With HSE06 hybrid DFT, we obtain for hexagonal Y2In in #194 (uniaxially strained by +2.4% along [1-100]) an atomic volume of 28.7 Å^3/atom. As measured, unstrained Y2In (P63/mmc) has a volume of 28.26 Å³/atom (diffraction). With r2SCAN meta-GGA, we obtain for InFeVBr6 in P312 (remark: not the ground state) an atomic volume of 29.6 Å^3/atom. Calculations on orthorhombic ZrSnO4 in #65 with HISS yield a calculated band gap of 5.04 eV. With r²SCAN+SOC, we obtain for trigonal LaScNi2Sn2 in #164 an atomic volume of 20.9 Å^3/atom. With DFT (PBEsol), we obtain for WS3 in P4/nmm a formation energy of -0.07 eV atom⁻¹. Calculations on rhombohedral ScInGa2N4 in #166 (-1.2% isotropic strain within the (0001) plane) with HSE06 hybrid DFT yield a calculated band gap of 2.61 eV. With DFT-LDA, we obtain for GaAl2As2Sb in Imm2 (+2.4% biaxial strain in the (010) plane) an atomic volume of 24.9 Å^3/atom. Calculations on cubic Cr3Al in #225 with DFT (PBEsol) (remark: doubtful) yield a net magnetic moment μ of 0.70 μ_B/atom. Calculations on MgZn3TeSe3 in Pm with PET-MAD-S 1.6 (machine-learned potential) yield a formation energy of -0.92 eV atom⁻¹. With DFT (PBEsol), we obtain for hexagonal Nb2BSb in #194 a ρ(300 K) of 21.9 μΩ·cm. Calculations on hexagonal aluminum in #191 with SevenNet-0 (machine-learned potential) (remark: without LO-TO splitting) yield a highest optical phonon frequency at Γ of 264 cm-1. With r2SCAN meta-GGA, we obtain for trigonal Y2In3Ga3N8 in #156 a conduction-band effective mass of 0.16 mₑ. Calculations on tetragonal YScCuAg in #99 (cell parameters taken from YScAuAg) with HSE06 hybrid DFT yield a D(E) averaged from about 0.2 eV below to about 0.2 eV above EF of 0.560 states/eV per atom and an average Fermi velocity of 5.028 10⁵ m/s. Calculations on triclinic HfZr3O8 in #1 with r2SCAN meta-GGA yield a conduction-band effective mass of 1.54 mₑ. Calculations on rhombohedral RbCrF6 in #148 (-1.2% isotropic strain within the (0001) plane) with DFT (PBEsol) yield a largest local spin magnetic moment μ_spin of 0.882 μB, a strain energy of 0.381 meV per atom and an average in-plane stress (tensile positive) of -0.363 GPa. Calculations on tetragonal Lu2TaNbO8 in #82 with SevenNet-l3i5 (machine-learned potential) yield an atomic volume of 12.1 Å^3/atom.